{"compound": "TaRhCoCd", "space_group": "I-4m2, no. 119", "method": "r2SCAN", "density [g/cm³]": 12.64, "mean distance to the nearest neighbour [Å]": 2.702, "lattice constant a [Å]": 4.176, "lattice constant c [Å]": 6.859, "mean distance from the Cd site to its 12 nearest neighbours [Å]": 2.785}
{"compound": "AuCoS2", "space_group": "R-3m, no. 166", "method": "r2SCAN", "elastic constant C13 [GPa]": 73.24, "elastic constant C33 [GPa]": 368.7, "elastic constant C44 [GPa]": 25.85, "Poisson's ratio (Hill average)": 0.318, "longitudinal speed of sound in a polycrystal [km/s]": 4.803, "transverse speed of sound in a polycrystal [km/s]": 2.479}
{"compound": "Al4N3P", "space_group": "R3m, no. 160", "method": "PET-OMat-S (machine-learned potential)", "energy of formation [eV/atom]": -1.01}
{"compound": "ZrIr6Al", "space_group": "P4/mmm, no. 123", "method": "MACE-MPA-0 (machine-learned potential)", "elastic constant C44 [GPa]": 169.5, "Poisson's ratio (Hill average)": 0.298, "longitudinal speed of sound in a polycrystal [km/s]": 5.094, "transverse speed of sound in a polycrystal [km/s]": 2.730, "elastic Debye temperature [K]": 366.8}
{"compound": "Sc8Mn3SnN2", "space_group": "Amm2, no. 38", "method": "r2SCAN", "density [g/cm³]": 3.995, "mean distance to the nearest neighbour [Å]": 2.435, "lattice constant a [Å]": 6.108, "lattice constant b [Å]": 6.106, "lattice constant c [Å]": 14.96, "mean distance from the Mn site to its 9 nearest neighbours [Å]": 3.060}
{"compound": "Mn2Pd3Ni3", "space_group": "Pmmm, no. 47", "method": "r2SCAN", "volume [Å³/atom]": 13.1}
{"compound": "HgTl2PbBr4", "space_group": "C2/m, no. 12", "system": "(100) biaxial strain, ε = -0.5%", "method": "WC", "hole mass (harmonic mean over directions) [m_e]": 0.470}
{"compound": "Fe3Pt2PdNi6", "space_group": "Pmm2, no. 25", "method": "PBEsol", "net moment [μB/atom]": 1.15}
{"compound": "CuIn3", "space_group": "P3m1", "method": "PET-MAD-S 1.6 (machine-learned potential)", "energy of formation [eV/atom]": 0.09}
{"compound": "Sn4Pb2S3Te3", "space_group": "Pm, no. 6", "method": "r2SCAN", "remark": "doubtful: the gap is so narrow that the bands may be inverted", "mean electron mass [m_e]": 0.13}
{"compound": "Sr2SnGeP4", "space_group": "I-4, no. 82", "method": "AM05", "volume [Å³/atom]": 25.5}
{"compound": "Tl4SnSe8", "space_group": "R3m, no. 160", "system": "uniaxially strained by -1.5% along [0001]", "method": "PET-OMAD-S+D3(BJ) (machine-learned potential)", "volume [Å³/atom]": 27.0}
{"compound": "CoSi4O10", "space_group": "P4/ncc", "method": "vdW-DF2", "energy of formation [eV/atom]": -2.33}
{"compound": "Ca3Ag2Sn", "space_group": "P4/mmm, no. 123", "method": "HISS", "density of states within about 0.2 eV of the Fermi level [states/eV per atom]": 0.387, "Young's modulus (Hill average) [GPa]": 50.84, "elastic constant C13 [GPa]": 29.25, "elastic constant C44 [GPa]": 27.31}
{"compound": "Sn3S3Se2Te", "space_group": "P3m1, no. 156", "system": "(0001) biaxial strain, ε = +0.8%", "method": "rev-vdW-DF2", "energy relative to the unstrained cell [meV/atom]": 1.015, "mean in-plane stress, positive in tension [GPa]": 0.855}
{"compound": "MnAl2TiO6", "space_group": "R3", "system": "-1% biaxial strain in the (0001) plane", "method": "r2SCAN", "remark": "not the ground state", "largest spin moment on one atom [μB]": 4.193, "energy relative to the unstrained cell [meV/atom]": 3.006, "mean in-plane stress, positive in tension [GPa]": -5.136}
{"compound": "Ti5MoCo4", "space_group": "P4/mmm, no. 123", "system": "under biaxial strain of +2.25% in the (001) plane, other dimensions fixed", "method": "SevenNet-0 (machine-learned potential)", "energy relative to the unstrained cell [meV/atom]": 14.96, "mean in-plane stress, positive in tension [GPa]": 7.382}
{"compound": "Pt5Sn2", "space_group": "P4/mmm, no. 123", "method": "SG4", "energy of formation [eV/atom]": -0.39}
{"compound": "Bi6O8Te", "space_group": "R-3", "method": "evGW0@r2SCAN", "calculated smallest direct gap [eV]": 2.935, "median energy of the optical transitions [eV]": 5.686}
{"compound": "TaNb3Mo3Al", "space_group": "R3, no. 146", "method": "PBEsol", "energy of formation [eV/atom]": -0.13}
{"compound": "CsK4LiBi2", "space_group": "P3m1, no. 156", "method": "MACE-MPA-0 (machine-learned potential)", "volume [Å³/atom]": 44.6}
{"compound": "HfPtO4", "space_group": "I41md, no. 109", "method": "rev-vdW-DF2", "energy of formation [eV/atom]": -2.15}
{"compound": "ZrMoCN", "space_group": "R3m, no. 160", "system": "at a pressure of 6 GPa", "method": "WC", "density of states within about 0.2 eV of the Fermi level [states/eV per atom]": 0.370, "mean Fermi velocity [10⁵ m/s]": 5.041}
{"compound": "B7NP6", "space_group": "I-4m2, no. 119", "method": "PBEsol", "calculated band gap [eV]": 0.40}
{"compound": "Rh4NiCu", "space_group": "P3m1, no. 156", "system": "uniaxial strain ∥ [0001]: -2.4%, transverse dimensions constant", "method": "PBEsol", "net moment [μB/atom]": 0.23}
{"compound": "Cu3FeSe2S2", "space_group": "Cmm2, no. 35", "method": "HSE06", "volume [Å³/atom]": 20.8}
{"compound": "Sr2Sc2O5", "space_group": "C2/m", "method": "PBEsol", "volume [Å³/atom]": 14.6}
{"compound": "RbCuInF6", "space_group": "P-31m, no. 162", "method": "PBEsol", "volume [Å³/atom]": 17.9}
{"compound": "MgHg3STe3", "space_group": "R3m, no. 160", "method": "r2SCAN", "lattice constant a [Å]": 4.529, "lattice constant c [Å]": 44.14, "density [g/cm³]": 6.615, "mean distance to the nearest neighbour [Å]": 2.724}
{"compound": "ScTlS2O8", "space_group": "P-3m1", "method": "BLYP", "energy of formation [eV/atom]": -1.82}
{"compound": "Ge-III", "system": "(100) biaxial strain, ε = -1.5%", "method": "r2SCAN", "volume [Å³/atom]": 20.3, "observed": "unstrained Ge (P43212): volume = 20.45 Å³/atom (diffraction)"}
{"compound": "Nb6AgHg3", "space_group": "Amm2, no. 38", "method": "r2SCAN+SOC", "volume [Å³/atom]": 18.7}